{"formula": "GeHfSiO6", "sg": "P2", "xc": "MACE-MPA-0 (machine-learned potential)", "Γ-point frequency of the computational cell's topmost phonon branch [cm-1]": 996.9}
{"formula": "MoAl5", "sg": "C2/c", "xc": "LDA", "D(E) averaged from about 0.4 eV below to about 0.4 eV above EF [states/eV per atom]": 0.248}
{"formula": "K2NaN9", "sg": "C2/m", "xc": "PBEsol", "bulk modulus B0 [GPa]": 20}
{"formula": "CaPbS2(11-20)", "sg": "R-3m", "case": "slab thickness = 8.1 Å", "xc": "PBE", "remark": "doubtful: it includes the strain energy of another functional's geometry", "surface formation energy [J m⁻²]": 0.6}
{"formula": "Y2CdZrO6(001)", "sg": "P2_1/c", "case": "slab thickness = 5.8 Å", "xc": "PBE", "mean NN distance [Å]": 2.070, "separation of the film's two opposite outermost atomic planes [Å]": 4.660, "shortest interatomic contact [Å]": 1.952}
{"formula": "LiBiO3", "sg": "R-3", "xc": "r²SCAN", "direction-averaged hole mass mh (harmonic mean) [m₀]": 2.845}
{"formula": "HfZrO4", "sg": "Pban", "case": "Bi on the Zr site, site fraction 1/4", "xc": "PBE", "unit-cell parameter a [Å]": 5.147, "b-axis lattice constant [Å]": 5.326, "unit cell dimension c [Å]": 5.148, "average of the 4 shortest interatomic distances from the doping site [Å]": 2.233, "ΔV/V (per-atom volumes) [%]": 3.264}
{"formula": "GeSiO4", "sg": "P21", "case": "(100) surface, 4.3 Å film", "xc": "PBEsol", "calculated energy band gap [eV]": 4.3}
{"formula": "Bi2SSeTe", "sg": "R3m", "case": "two-dimensional crystal, 2-layer", "xc": "optB88-vdW", "calculated energy band gap [eV]": 0.5}
{"formula": "Cu3Al", "sg": "Pmmn", "lab value": "Cu3Al (phase not stated): formation enthalpy = -16.8 kcal/mol (298 K)", "xc": "r²SCAN", "remark": "doubtful: it includes the strain energy of another functional's geometry", "E_f [eV per atom]": -0.2}
{"formula": "TaPO5", "sg": "P4/nmm", "lab value": "TaPO5 (P21/c): volume = 14.08 Å³/atom (diffraction)", "xc": "PBE", "volume [Å³ per atom]": 12}
{"formula": "RuCoAl2", "sg": "P4/mmm", "xc": "SevenNet-0 (machine-learned potential)", "E_f [eV per atom]": -0.7}